Computed values

AgCu2Al [P3m1] (at 2.5 GPa) was studied in GGA-PBEsol, where its lattice parameter along the a axis equals 4.207 Å, its cell parameter along the c axis equals 10.40 Å, its volumetric mass density equals 8.187 g/cm^3, its average nearest-neighbor distance equals 2.505 Å, its minimum first-shell coordination distance d_min of Ag equals 2.566 Å and its maximum distance from Ag to its first-shell neighbors equals 3.114 Å.
Within rev-vdW-DF2, NiAsSe3 [C2/m] (-1.2% equibiaxial strain in (001)) is found to have a lattice parameter along the a axis of 6.487 Å, a lattice parameter b of 10.93 Å, a cell parameter along the c axis of 6.250 Å, a volumetric mass density of 5.894 g/cm^3, an average nearest-neighbor distance of 2.440 Å and a minimum first-shell coordination distance d_min of As of 2.568 Å.
IrCoGeSi [P21] was studied in GGA-PBE, where its lattice parameter along the a axis equals 4.639 Å, its lattice parameter b equals 4.778 Å, its cell parameter along the c axis equals 4.796 Å, its volumetric mass density equals 11.00 g/cm^3, its average nearest-neighbor distance equals 2.345 Å and its conventional unit cell angle β equals 91.29 °.
In experiments on unstrained Cs2HgF4 (I4/mmm), a = 4.625 Å (single crystal, single-crystal diffraction). Within DFT-LDA, Cs2HgF4 [I4/mmm] (+1.5% equibiaxial strain in (001)) is found to have a lattice parameter along the a axis of 4.605 Å, a cell parameter along the c axis of 13.85 Å, a volumetric mass density of 6.131 g/cm^3, an average nearest-neighbor distance of 2.391 Å, a minimum first-shell coordination distance d_min of Cs of 2.790 Å and a maximum distance from Cs to its first-shell neighbors of 3.265 Å.
Nd2FeCo3Si4 [P-4m2] was studied in GGA-PBE, where its lattice parameter along the a axis equals 3.962 Å and its cell parameter along the c axis equals 9.912 Å.
Within GGA-PBE, Sr3HfTi2O9 [P4/mmm] (at 12 GPa) is found to have a lattice parameter along the a axis of 3.942 Å, a cell parameter along the c axis of 11.73 Å, a volumetric mass density of 6.205 g/cm^3, an average nearest-neighbor distance of 2.099 Å, a minimum first-shell coordination distance d_min of O of 1.895 Å and a maximum distance from O to its first-shell neighbors of 2.060 Å.
As measured, BaAgBi (P63/mmc) has a = 4.949, c = 9.132 Å (powder XRD). Within GGA-PBEsol, BaAgBi [P63/mmc] is found to have a lattice parameter along the a axis of 4.920 Å, a cell parameter along the c axis of 9.138 Å, a volumetric mass density of 7.875 g/cm^3 and an average nearest-neighbor distance of 3.109 Å.
Within GGA-PBEsol, SnGeSe2 [R-3m] is found to have a lattice parameter along the a axis of 4.060 Å, a cell parameter along the c axis of 20.00 Å, a volumetric mass density of 6.095 g/cm^3 and an average nearest-neighbor distance of 2.842 Å.
Within GGA-PBEsol, Co2Ni5 [Immm] ([100] axis strained uniaxially by -1%) is found to have a lattice parameter along the a axis of 2.416 Å, a lattice parameter b of 3.490 Å, a cell parameter along the c axis of 17.13 Å, a volumetric mass density of 9.456 g/cm^3, an average nearest-neighbor distance of 2.416 Å and a minimum first-shell coordination distance d_min of Ni of 2.416 Å.
VSn2S4Se2 [P3m1] was studied in PBE+D3(BJ), where its lattice parameter along the a axis equals 3.597 Å, its cell parameter along the c axis equals 17.37 Å, its volumetric mass density equals 4.900 g/cm^3 and its average nearest-neighbor distance equals 2.541 Å.
MgCd3Zn3Se7 [R3m] was studied in GGA-PBEsol, where its lattice parameter along the a axis equals 4.142 Å, its cell parameter along the c axis equals 71.68 Å, its volumetric mass density equals 5.194 g/cm^3, its average nearest-neighbor distance equals 2.503 Å, its minimum first-shell coordination distance d_min of Cd equals 2.599 Å and its maximum distance from Cd to its first-shell neighbors equals 2.627 Å.
Within PBE+D3(BJ), SnGeS2Te2 [Pm] (under an applied pressure of 1.5 GPa) is found to have a lattice parameter along the a axis of 5.848 Å, a lattice parameter b of 3.772 Å, a cell parameter along the c axis of 6.459 Å, a volumetric mass density of 5.983 g/cm^3, an average nearest-neighbor distance of 2.649 Å and a minimum first-shell coordination distance d_min of S of 2.387 Å.
Pb2ZrTiO6 [P4mm] (+1.6% biaxial strain in the (001) plane) was studied in GGA-PBEsol, where its lattice parameter along the a axis equals 4.058 Å, its cell parameter along the c axis equals 8.231 Å, its volumetric mass density equals 7.957 g/cm^3, its average nearest-neighbor distance equals 2.080 Å, its minimum first-shell coordination distance d_min of O equals 1.782 Å and its maximum distance from O to its first-shell neighbors equals 2.068 Å.
Within GGA-PBE, In2GaAs3 [P63mc] is found to have a lattice parameter along the a axis of 4.263 Å, a cell parameter along the c axis of 21.12 Å, a volumetric mass density of 5.237 g/cm^3, an average nearest-neighbor distance of 2.586 Å, a minimum first-shell coordination distance d_min of As of 2.504 Å and a maximum distance from As to its first-shell neighbors of 2.687 Å.
Within GGA-PBEsol, AgNi [P4/mmm] ([001] axis strained uniaxially by -1.2%) is found to have a lattice parameter along the a axis of 2.709 Å, a cell parameter along the c axis of 3.657 Å, a volumetric mass density of 10.31 g/cm^3, an average nearest-neighbor distance of 2.648 Å, a minimum first-shell coordination distance d_min of Ni of 2.648 Å and a maximum distance from Ni to its first-shell neighbors of 2.709 Å.
Within PBE+D3(BJ), Mo3WSe8 [Imm2] (+3.6% equibiaxial strain in (010)) is found to have a lattice parameter along the a axis of 3.397 Å, a lattice parameter b of 25.12 Å, a cell parameter along the c axis of 5.885 Å, a volumetric mass density of 7.296 g/cm^3, an average nearest-neighbor distance of 2.554 Å and a minimum first-shell coordination distance d_min of Se of 2.551 Å.